First-principles data

BFN in Amm2, No. 38, -1% biaxial strain in the (001) plane; CHGNet 0.3.0 (machine-learned potential); volume: 13.9 Å³/atom
NaAlTe2 in I4/mcm, No. 140, +1.5% uniaxial strain along [100]; SCAN; volume: 29.0 Å³/atom
TiRh3Al6 in Amm2, at 5 GPa; PET-OMat-S (machine-learned potential); volume: 14.1 Å³/atom
Li3LaBi2 in P-3m1; PET-OMat-S (machine-learned potential); volume: 24.7 Å³/atom [observed: volume 24.06 Å³/atom (200 K, diffraction)]
Ba6ZrSnO2 in P4/mmm, No. 123; SevenNet-0 (machine-learned potential); volume: 34.7 Å³/atom
WMo2S6 in P3m1, No. 156, +2% uniaxial strain along [11-20]; GFN1-xTB (tight binding) (remark: doubtful: it relaxed to a cell whose proportions differ from the given one's by over 8%); volume: 17.5 Å³/atom
LaFeGe in P-62m; GGA-PBEsol; volume: 20.7 Å³/atom
Na2InSn in F-43m, No. 216; PBEsol+D3(BJ); volume: 24.0 Å³/atom
pyrite-type PtBi2 in Pa-3; GGA-PBEsol; volume: 25.3 Å³/atom [observed: volume 25.08 Å³/atom (diffraction)]
SrCaTiMnO6 in Pmmm, No. 47, -0.75% biaxial strain in the (001) plane; PET-OMat-S (machine-learned potential); volume: 11.5 Å³/atom
SnGeO4 in P2/c, +1% biaxial strain in the (001) plane; GGA-PBE; volume: 11.0 Å³/atom
C36 NbCo2 in P63/mmc, at 5 GPa; GGA-PBEsol; volume: 12.0 Å³/atom [observed: NbCo2 (Fd-3m) at ambient pressure: volume 12.95 Å³/atom (diffraction)]
TaNbSe5 in I4mm, No. 107, at 8 GPa; MACE-MPA-0 (machine-learned potential); volume: 25.8 Å³/atom
GeSb2Se2Te2 in Imm2, No. 44; GGA-PBEsol; volume: 28.7 Å³/atom
Na2TiMoO6 in Pmm2, No. 25; GGA-PBE; volume: 12.2 Å³/atom
Ge5Si7 in P3m1; GFN1-xTB (tight binding); volume: 22.9 Å³/atom
WTi3Si4 in Pm, No. 6, at 7.5 GPa; GGA-PBE; volume: 14.1 Å³/atom
EuCo3Ag2 in P6/mmm, No. 191; PET-OMat-S (machine-learned potential); volume: 17.0 Å³/atom
WMo2 in P-3m1, No. 164, -0.5% biaxial strain in the (0001) plane; EAM (force field); volume: 15.7 Å³/atom
GeSnSSe in P4/mmm, No. 123; LDA; volume: 22.2 Å³/atom
Rb2Fe4Zn2O7 in P42/mnm, No. 136; PBE+U; volume: 14.5 Å³/atom
ordered Hf0.5Ti0.5O2 in Pc, No. 7, +1.2% uniaxial strain along [010]; MACE-MPA-0 (machine-learned potential); volume: 11.1 Å³/atom
ZrSnSe4 in P-4m2, No. 115; LDA; volume: 24.0 Å³/atom
LiInO2 in P-6m2, at 4 GPa, started as P-6m2; WC; volume: 12.2 Å³/atom
Ag4InBi in P-6m2, No. 187, at 8 GPa; GGA-PBE; volume: 19.6 Å³/atom
In4PAs2Sb in Cm, -0.75% biaxial strain in the (001) plane; revPBE+D3(BJ); volume: 28.7 Å³/atom
1T-NbSe2 in P-3m1, -1% biaxial strain in the (0001) plane; r2SCAN+rVV10; volume: 21.8 Å³/atom [observed: unstrained NbSe2 (P-6m2): volume 21.56 Å³/atom (diffraction)]
K2MgH4 in I4/mmm, No. 139, +1.2% biaxial strain in the (001) plane; PBE+D3(BJ); volume: 15.6 Å³/atom [observed: unstrained K2MgH4 (I4/mmm): volume 15.82 Å³/atom (diffraction)]
ordered Sn0.75Ge0.25O in C2/m, No. 12; rev-vdW-DF2; volume: 17.5 Å³/atom
NiCo2Al6 in P4/mmm, No. 123, at 4 GPa; PET-OMat-S (machine-learned potential); volume: 14.5 Å³/atom
ordered In0.5Ga1.5O3 in R32, No. 155; GGA-PBEsol; volume: 10.5 Å³/atom
HfSn3O8 in I-42m, at 10 GPa; r²SCAN; volume: 10.8 Å³/atom